crystal	symmetry	case	method	result	observed
K2NaCl3	P-3m1	under biaxial strain of -1.5% in the (0001) plane	DFT (PBEsol)	lattice constant a 4.186 Å; lattice constant c 10.67 Å; density 2.129 g/cm³; mean distance to the nearest neighbour 2.968 Å; shortest distance from K to its first shell of neighbours 3.073 Å; longest distance from K to its first shell of neighbours 3.076 Å	-
NaY2ScS4	C2/m	ε_[010] = +1.5%, uniaxial	DFT (PBE)	lattice constant a 12.69 Å; lattice constant b 3.930 Å; lattice constant c 6.745 Å; density 3.755 g/cm³; mean distance to the nearest neighbour 2.701 Å; shortest distance from Na to its first shell of neighbours 2.752 Å	-
Mg3Al2N4	C2/c	under biaxial strain of -2.25% in the (010) plane	DFT (PBEsol)	lattice constant a 9.638 Å; lattice constant b 7.423 Å; lattice constant c 5.307 Å; density 3.200 g/cm³; mean distance to the nearest neighbour 1.963 Å; shortest distance from N to its first shell of neighbours 1.849 Å	unstrained Mg3Al2N4 (hexagonal): density = 3.05 g/cm³
Rb3Au3Sb2	R-3m	-2.25% uniaxial strain along [0001]	DFT (PBE)	lattice constant a 6.727 Å; lattice constant c 21.49 Å; density 6.452 g/cm³; mean distance to the nearest neighbour 3.058 Å; shortest distance from Sb to its first shell of neighbours 2.676 Å; longest distance from Sb to its first shell of neighbours 2.676 Å	unstrained Rb3Au3Sb2 (R-3m): a = 6.443, c = 21.69 Å (cell listed by Materials Cloud)
InCuO	Cmme	-	DFT (PBEsol)	lattice constant a 5.946 Å; lattice constant b 8.506 Å; lattice constant c 4.037 Å; density 6.322 g/cm³; mean distance to the nearest neighbour 1.992 Å	-
cubic AlBiO3	-	under an applied pressure of 2.5 GPa	DFT (r2SCAN)	lattice constant a 3.743 Å; density 8.993 g/cm³; mean distance to the nearest neighbour 2.026 Å; shortest distance from Al to its first shell of neighbours 1.871 Å; longest distance from Al to its first shell of neighbours 1.871 Å; change in volume -1.146 %	AlBiO3 (perovskite, R3c) at ambient pressure: density = 8.201 g/cm³ (from unit-cell volume)
Au3Cu3Sn2	Amm2	-	DFT (LDA)	lattice constant a 4.239 Å; lattice constant b 6.019 Å; lattice constant c 10.10 Å; density 13.13 g/cm³; mean distance to the nearest neighbour 2.617 Å	-
Nb2AsP	Pc	-2.25% biaxial strain in the (001) plane	DFT (PBE)	lattice constant a 4.715 Å; lattice constant b 4.714 Å; lattice constant c 6.377 Å; density 7.356 g/cm³; mean distance to the nearest neighbour 2.543 Å; shortest distance from As to its first shell of neighbours 2.556 Å	-
Lu2Sc2Sn3	P-6m2	under an applied pressure of 6 GPa	DFT (PBEsol)	lattice constant a 4.856 Å; lattice constant c 9.188 Å; density 7.045 g/cm³; mean distance to the nearest neighbour 2.845 Å; mean distance from the Sn site to its first shell of neighbours 2.922 Å	-
Nd2AlGaO6	R-3	-	DFT (PBEsol)	lattice constant a 5.392 Å; lattice constant c 12.96 Å; density 7.344 g/cm³; mean distance to the nearest neighbour 1.989 Å; shortest distance from O to its first shell of neighbours 1.891 Å; longest distance from O to its first shell of neighbours 1.963 Å	-
Mg6CdZnO8	C2/m	ε_[100] = +1.5%, uniaxial	DFT (PBE)	lattice constant a 20.50 Å; lattice constant b 3.045 Å; lattice constant c 5.296 Å; density 4.557 g/cm³; mean distance to the nearest neighbour 2.137 Å; shortest distance from Zn to its first shell of neighbours 2.198 Å	-
delafossite PdCoO2	R-3m	at 6 GPa	DFT (PBE)	lattice constant a 2.827 Å; lattice constant c 17.75 Å; density 8.002 g/cm³; mean distance to the nearest neighbour 1.920 Å; shortest distance from O to its first shell of neighbours 1.896 Å; longest distance from O to its first shell of neighbours 1.993 Å	PdCoO2 (3R delafossite, R-3m) at ambient pressure: a = 2.83, c = 17.73 Å (300 K)